Simulation summary

Formula; Space group; Case; Method; Remark; Result; lab value
Co₂Sn₃(0001) surface; P6₃/mmc, hexagonal; slab thickness = 12.6 Å; r2SCAN meta-GGA; -; surface energy 0.8 J/m²; -
CsCl-type USb; -; -; rVV10; -; volume 27 Å³ per atom; USb (Fm-3m): volume 29.66 Å³/atom (diffraction)
Sc₃Ni₇P₄; C2/m, monoclinic; platinum-for-nickel substitution (site 2 of 4), 1 out of 14; r2SCAN meta-GGA; -; substitution energy 0.1 eV; -
In₄GaP₂Sb₃; P1, triclinic; neutral indium monovacancy (site 2 of 4), 30-atom host supercell, chemical potentials taken from the elemental phases; HSE06 hybrid DFT; doubtful: it includes the strain energy of another functional's geometry; formation energy 4.1 eV; -
Ca2PbBr6; P-31m; (10-11) surface, 9.0 Å film; PBEsol+D3; doubtful: it includes the strain energy of another functional's geometry; surface energy 0.3 J/m²; -
ErPdGa; Pnma, orthorhombic; -; DFT (PBEsol); -; theoretical band gap 0.0 eV; -
Pd₅Zn; P6̄2m, hexagonal; neutral zinc monovacancy, palladium-rich, 36 atoms/cell; DFT (PBEsol); -; formation energy 1.7 eV; -
B2PSb; R3m; Si substituting for Sb, 1 in 7; HSE06 hybrid DFT; -; "theoretical widest gap near the Fermi level 0.724 eV; theoretical gap between filled and empty levels 0.000 eV"; -
Au4GeSb3; Pm-3m; neutral Au vacancy (next to 6 Sb), 32-atom cell, from the pure elements; PET-MAD-S 1.6 (machine-learned potential); -; formation energy 0.3 eV; -
r-TiAl₂; -; palladium-for-titanium substitution, 1 out of 8; DFT (PBEsol); -; density of states within about 0.4 eV of the Fermi level 0.472 states/eV per atom; -
Ir₃Si; I4/mcm, tetragonal; vanadium-for-silicon substitution, 1 out of 8; r2SCAN meta-GGA; -; "lattice constant a 5.247 Å; lattice constant c 7.992 Å; mean distance from the doped site to its 8 nearest neighbours 2.539 Å; change in volume per atom 0.272 %"; -
Hf6SiBi2; P31m; neutral Bi vacancy, 27-atom cell; BLYP; -; density of states within about 0.4 eV of the Fermi level 0.629 states/eV per atom; -
ZrMoN(1 0 0) surface; P4/nmm, tetragonal; slab thickness = 8.0 Å; DFT-LDA; doubtful: it includes the strain energy of another functional's geometry; surface energy 3.3 J/m²; -
CdHg₂Se₂Te; Cmc2₁, orthorhombic; -; r2SCAN meta-GGA; -; formation energy -0.4 eV per atom; -
Ba₃MoO₆(0 1 0) surface; C2/m, monoclinic; slab thickness = 12.1 Å; HSE06 hybrid DFT; doubtful: the cells may differ in a second way, such as a distortion that only some of them made, so their differences needn't come from the stated change; ionization energy 5.4 eV; -
La₂Pt₃AgSi₄; P4̄m2, tetragonal; neutral silicon-on-platinum antisite defect (5-fold site), 40 atoms/cell; r2SCAN meta-GGA; -; "mean outward shift of the defect site's first shell of neighbours 0.050 Å; largest shift of a host atom 0.114 Å"; -
MgSiO₃; Imm2, orthorhombic; -; TASK; -; "theoretical widest gap near the Fermi level 7.168 eV; theoretical gap between filled and empty levels 7.168 eV"; MgSiO3 (enstatite, Pbca): band gap 8.8 eV (300 K, normal-incidence specular reflectance)
HfCuSn; P31m, trigonal; -; r2SCAN meta-GGA; -; "lattice constant a 6.481 Å; lattice constant c 4.567 Å"; -
HfZrC(112̄0) surface; P3m1, trigonal; slab thickness = 6.5 Å; DFT (PBEsol); -; density of states within about 0.2 eV of the Fermi level 0.992 states/eV per atom; -
Ba₃CrO₅; I4/mcm, tetragonal; neutral chromium monovacancy, 36 atoms/cell; HSE06 hybrid DFT; -; "theoretical gap between filled and empty levels 0.759 eV; net spin moment of the cell 2 μB; largest spin moment on one atom 0.841 μB"; -
Ti₃NTe; Cmcm, orthorhombic; -; HSE06 hybrid DFT; -; density of states within about 0.4 eV of the Fermi level 0.543 states/eV per atom; -
FePt₄PdP; P4/mmm, tetragonal; neutral platinum-on-palladium antisite defect, 28 atoms/cell; DFT (PBEsol); not the ground state; "density of states within about 0.4 eV of the Fermi level 0.622 states/eV per atom; spin polarisation near the Fermi level -51.62 %; net spin moment of the cell 17.93 μB; largest spin moment on one atom 3.375 μB"; -
Sr₂Zn₂Sb₂O; P6₃/mmc, hexagonal; neutral strontium monovacancy (3-fold site), 42-atom host supercell, chemical potentials taken from the elemental phases; PBEsol+D3; doubtful: it includes the strain energy of another functional's geometry; formation energy 5.5 eV; -
BaSrPt₈B₂; P6/mmm, hexagonal; neutral platinum monovacancy (13-fold site), 36-atom host supercell, chemical potentials taken from the elemental phases; r2SCAN meta-GGA; -; formation energy 1.8 eV; -
PbSnSe₂; -; neutral lead-on-selenium antisite defect (next to 3 Pb) in a sheet, 36 atoms/cell; HSE06 hybrid DFT; doubtful; electron affinity 5.2 eV; -
Mg₅La₄Y(1 1 0) surface; P4/mmm, tetragonal; slab thickness = 11.0 Å; BLYP; doubtful; density of states within about 0.2 eV of the Fermi level 1.136 states/eV per atom; -
ordered Hf₁.₅Zr₀.₅Rh; P4mm, tetragonal; titanium-for-hafnium substitution (next to 5 Hf, 4 Rh and 4 Zr), 1 out of 12; DFT (PBEsol); -; density of states within about 0.4 eV of the Fermi level 0.784 states/eV per atom; -
Mg₂Cd₃SSe₄(112̄0) surface; R3m, rhombohedral; slab thickness = 8.4 Å; DFT-LDA; -; ionization energy 6.1 eV; -
LaIrAl₃(1 0 0) surface; I4mm, tetragonal; slab thickness = 4.3 Å; DFT (PBEsol); -; surface energy 1.4 J/m²; -
TaAl(1 0 1) surface; I4₁/amd, tetragonal; slab thickness = 10.7 Å; optB88-vdW; -; density of states within about 0.2 eV of the Fermi level 0.675 states/eV per atom; -
Nb2Ru; P-3m1; -; r2SCAN meta-GGA; -; volume 16 Å³ per atom; -
Sr₃As₂; C2/m, monoclinic; selenium-for-arsenic substitution, 1 out of 14; HSE06 hybrid DFT; -; "theoretical widest gap near the Fermi level 0.311 eV; largest spin moment on one atom 0.007 μB"; -